{"formula": "Cd2MnO4", "sg": "Fmmm", "case": "fixed Pb2MnO4 cell", "xc": "DFT (PBEsol)", "average nearest-neighbour interatomic distance [Å]": 2.087, "average Cd-site bond length (9 nearest neighbors) [Å]": 2.657}
{"formula": "Cu2Sb-type MnAlGe", "sg": "P4/nmm", "xc": "DFT (PBE)", "density of states within about 0.2 eV of the Fermi energy [states/eV per atom]": 0.472, "spin polarization near EF [%]": -18.75, "max. atomic spin moment ms [μ_B]": 2.034, "observed": "ordered moment = 1.7 μB (Cu2Sb type, for Mn, M(I) site)"}
{"formula": "SnSTe", "sg": "P3m1", "xc": "PBE+D3(BJ)", "density of states within about 0.4 eV of the Fermi energy [states/eV per atom]": 0.404}
{"formula": "raspite (lead(II) tungstate)", "sg": "P21/c", "case": "+1% strain along [100], no Poisson relaxation", "xc": "DFT (PBE)", "remark": "doubtful", "me* [mₑ]": 1.63}
{"formula": "Sr2PbO4-type cadmium orthostannate", "xc": "r2SCAN meta-GGA", "formation enthalpy [eV atom⁻¹]": -1.55}
{"formula": "LiBiO2", "sg": "R-3m", "xc": "DFT-LDA", "calculated minimum vertical band gap [eV]": 1.386}
{"formula": "TaNb2SbO10", "sg": "Pm", "xc": "MACE-MPA-0 (machine-learned potential)", "modulus of rigidity (Hill average) [GPa]": 61.56, "Young's modulus (Voigt–Reuss–Hill average) [GPa]": 163.8, "VRH Poisson's ratio": 0.331, "polycrystalline longitudinal sound velocity [km/s]": 6.760, "transverse acoustic velocity vT in polycrystalline form [km/s]": 3.401, "Debye temperature ΘD from the average sound velocity [K]": 466.1}
{"formula": "Tm3GdCo14B6", "sg": "P6/mmm", "xc": "PBE+U", "lattice parameter a [Å]": 4.999, "unit-cell edge length c [Å]": 12.74}
{"formula": "In4Al2P5As", "sg": "Pmm2", "case": "fixed Ga4Al2P5As cell", "xc": "DFT (PBEsol)", "lowest optical-branch frequency at the BZ center (negative for an imaginary mode) [cm-1]": 13.78, "average electronic part of the relative permittivity": 9.639, "directionally averaged long-wavelength refractive index": 3.105}
{"formula": "rock-salt PbTe", "sg": "Fm-3m", "xc": "DFT (PBEsol)", "average volume per atom [Å3/atom]": 33.3, "observed": "volume = 33.36 Å³/atom (120 K, diffraction)"}
{"formula": "ordered Ge0.1875Si0.8125", "sg": "Cm", "case": "uniaxial strain ∥ [100]: -1%", "xc": "PBE0@PBE", "calculated minimum vertical band gap [eV]": 1.791}
{"formula": "TaWO4", "sg": "P-6m2", "xc": "r2SCAN meta-GGA", "remark": "doubtful: it includes the strain energy of another functional's geometry", "formation enthalpy [eV atom⁻¹]": -2.21}
{"formula": "BaSr2Nb3O9", "sg": "P4/mmm", "case": "+0.8% (110) biaxial strain", "xc": "r2SCAN meta-GGA", "lattice parameter a [Å]": 4.055, "unit-cell edge length c [Å]": 12.31, "density ρ [g/cm3]": 6.032, "average nearest-neighbour interatomic distance [Å]": 2.195, "shortest Ba–neighbor distance in the first coordination shell [Å]": 2.846, "longest Ba bond length in the first coordination shell [Å]": 2.933}
{"formula": "ordered Ta0.5Nb0.5N", "sg": "Imm2", "case": "fixed TaWN2 cell", "xc": "AM05", "density of states within about 0.2 eV of the Fermi energy [states/eV per atom]": 0.077}
{"formula": "ordered Mg0.25Cd0.25Zn0.5O", "sg": "P3m1", "case": "+2.25% (0001) biaxial strain", "xc": "MACE-MPA-0 (machine-learned potential)", "average volume per atom [Å3/atom]": 13.7}
{"formula": "ZrTaC2", "sg": "R-3m", "xc": "DFT (PBEsol)", "density of states within about 0.2 eV of the Fermi energy [states/eV per atom]": 0.284, "average vF [10⁵ m/s]": 7.244}